{"formula": "orthorhombic Mo7Ta", "sg": "Immm", "case": "pH: 7", "xc": "a Pourbaix diagram (r2SCAN, with tabulated energies of ions and oxides)", "driving force to decompose in water at pH 7 and 1.23 V [eV per atom]": 7.67, "share of its atoms other than O and H that dissolve or leave as gas at pH 7 and 1.23 V [%]": 86, "volume of the solids with oxygen that it turns into at pH 7 and 1.23 V, over its own": 0.4}